triclinic Al11InAg12Se12S12 (space group P1) by r2SCANh → calculated band-gap energy 2.59 eV
Sr2Zn3As2O2 (space group I4/mmm) by HSE06 → calculated band-gap energy 1.49 eV
Aurivillius-phase strontium bismuth tantalum oxide (space group Cmc2_1) by HSE06 → calculated band-gap energy 3.74 eV; vs measured: band gap = 3.94 eV (photoconductivity)
NiCoCr4S8 (space group F-43m) by HSE06 → calculated band-gap energy 1.37 eV
monoclinic AlTlI4 (space group P2_1/c) by HSE06 → calculated band-gap energy 4.27 eV
tetragonal LiYC2O6 (space group I-42d) by HSE06 → calculated band-gap energy 6.98 eV
BeGeN2 (space group Pna21) by r2SCAN+rVV10 → calculated band-gap energy 4.05 eV; vs measured: BeGeN2 (Pmc21): band gap = 4.9 eV (powder, diffuse reflectance)
monoclinic Pb2Ca5SrBr16 (space group Cm) by HSEsol → calculated band-gap energy 4.89 eV
cubic ordered Hf0.9375Ti0.0625O2 (space group Im-3m) by G0W0 with spin-orbit coupling → calculated band-gap energy 3.83 eV
ThNb2O7 (space group Cmcm) by r²SCAN → calculated band-gap energy 2.71 eV
monoclinic Al4Si2O9HF3 (space group Pc) by HSE06 → calculated band-gap energy 7.86 eV
tetragonal Zn9Ag2Ca (space group I4_1/amd) by HSE06 → calculated band-gap energy 0.00 eV
monoclinic PbGeS2 (space group P2_1/m) by HSE06 → calculated band-gap energy 1.51 eV
tetragonal TiCeGe (space group I4/mmm) by r²SCAN → calculated band-gap energy 0.00 eV; vs measured: TiCeGe (P4/nmm): band gap = 0 eV (a metal, no gap)
LiNbO3-type zinc metatitanate (space group R3c) by r2SCANh → calculated band-gap energy 4.24 eV; vs measured: ZnTiO3 (R-3): band gap = 3.1 eV
triclinic Bi7YAg8K8Cl40 (space group P-1) by HSEsol → calculated band-gap energy 3.68 eV
tetragonal GaHg2AgS4 (space group I-42m) by an optimally tuned hybrid with spin-orbit coupling → calculated band-gap energy 1.33 eV
tetragonal AlCd2AgO4 (space group I-42m) by DD-r2SCANH with spin-orbit coupling → calculated band-gap energy 2.01 eV
Bi2SbTe2S (space group P-3m1) by HSE06 → calculated band-gap energy 0.00 eV
Y3C (space group P-3m1) by rev-vdW-DF2 → calculated band-gap energy 0.00 eV
scheelite-type lead molybdenum oxide by r²SCAN → calculated band-gap energy 3.00 eV
rock-salt baria by G0W0 with spin-orbit coupling → calculated band-gap energy 3.81 eV; vs measured: band gap = 3.95 eV
usovite (Al2MgCaBa2F14) by HSE06 → calculated band-gap energy 9.75 eV
monoclinic TiHf3Pb4O12 (space group Pm) by HSE06 → calculated band-gap energy 3.90 eV